First-principles data

DFT (r2SCAN) gives orthorhombic CaPbAl₄O₈ [Imm2] a net magnetization of 0.00 μ_B/atom.

DFT (r2SCAN) gives tetragonal TmPO₄ [I4₁/amd] (remark: 4f moments left out) a net magnetization of 0.00 μ_B/atom.

r2SCAN+rVV10 predicts that orthorhombic LaIn₄ [Imma] has a net magnetization of 0.00 μ_B/atom.

hybrid DFT (HSE06) gives rhombohedral SrGa₂O(BO₃)₂ [R3̄c] a net magnetization of 0.00 μ_B/atom.

DFT (r2SCAN) predicts that tetragonal FePt₃Be₂ [P4/mmm] has a net magnetization of 0.60 μ_B/atom.

hybrid DFT (HSE06) gives LiU3O8 [Amm2] a net magnetization of 0.00 μ_B/atom.

DFT (r2SCAN) predicts that PtCu6 [R-3m] has a net magnetization of 0.00 μ_B/atom.

DFT (r2SCAN) gives ReRu3 [P63/mmc] a net magnetization of 0.00 μ_B/atom.

r2SCAN+rVV10 gives Dy3SnSe2 [Immm] (remark: 4f moments left out) a net magnetization of 0.00 μ_B/atom.

As measured, Ba3NiNb2O9 (P-3m1) has a saturation moment per atom of 0.1467 μB (polycrystal, in a saturating field, 1.4 K, high-field DC magnetization). DFT (r2SCAN) gives trigonal Ba₃NiNb₂O₉ [P3̄m1] a net magnetization of 0.00 μ_B/atom.

DFT (r2SCAN) predicts that monoclinic Ba₁₅CdO₄F₂₄ [Cm] has a net magnetization of 0.00 μ_B/atom.

HSE06+D3 gives tetragonal CuIn₃Sb₂Te₂ [P4̄m2] a net magnetization of 0.00 μ_B/atom.

DFT (r2SCAN) gives triclinic La₃Mo₄O₁₆F [P1̄] a net magnetization of 0.00 μ_B/atom.

DFT (r2SCAN) gives orthorhombic Y₆Ni₂Hg [Immm] a net magnetization of 0.00 μ_B/atom.

HSEsol gives Cu8Mg4Ge4Te15Cl [Cm] (remark: the magnetic order is undecided) a net magnetization of 0.03 μ_B/atom.

hybrid DFT (HSE06) predicts that NaTlTi4(PO4)6 [R-3] has a net magnetization of 0.00 μ_B/atom.

hybrid DFT (HSE06) predicts that orthorhombic Tl₂Cu₂SnTe₄ [Fmm2] has a net magnetization of 0.00 μ_B/atom.

hybrid DFT (HSE06) gives tetragonal Cu₂MoO₄ [I4₁/amd] a net magnetization of 0.00 μ_B/atom.

DFT (r2SCAN) gives hexagonal BaPdBi [P6̄m2] a net magnetization of 0.00 μ_B/atom.

r2SCAN+rVV10 predicts that Ba2OSe [P4/nmm] has a net magnetization of 0.00 μ_B/atom.

DFT (r2SCAN) gives trigonal TiNbAlC [P3̄m1] a net magnetization of 0.00 μ_B/atom.

DFT (r2SCAN) predicts that LiNbF6 [R-3] has a net magnetization of 0.00 μ_B/atom.

r2SCANh gives monoclinic Sc₁₁W₁₂MoO₄₈ [P2/m] (remark: the magnetic order is undecided) a net magnetization of 0.21 μ_B/atom.

DFT (r2SCAN) gives tetragonal NbFe₃Ni₁₂ [P4/mmm] (remark: the magnetic order is undecided) a net magnetization of 0.00 μ_B/atom.

r2SCAN+rVV10 predicts that rhombohedral Y₄Mg₃Sn [R3̄m] has a net magnetization of 0.00 μ_B/atom.

DFT (r2SCAN) predicts that RbInTe2 [I-42d] has a net magnetization of 0.00 μ_B/atom.

hybrid DFT (HSE06) predicts that tetragonal Mg₆ZnMnO₈ [P4/mmm] has a net magnetization of 0.00 μ_B/atom.

DFT (r2SCAN) predicts that B3 MgSe has a net magnetization of 0.00 μ_B/atom.

r2SCAN+rVV10 predicts that rhombohedral AgCSeO₃F₃ [R3̄] has a net magnetization of 0.00 μ_B/atom.

r2SCAN+rVV10 gives orthorhombic Cd₃Te₂Se [Imm2] a net magnetization of 0.00 μ_B/atom.

r2SCAN+rVV10 predicts that (H3O)MgZr2(HSO4)(SO4)5·3H2O [P1] has a net magnetization of 0.00 μ_B/atom.

DFT (r2SCAN) gives monoclinic Al₁₀Ge₂O₁₉ [Pm] a net magnetization of 0.00 μ_B/atom.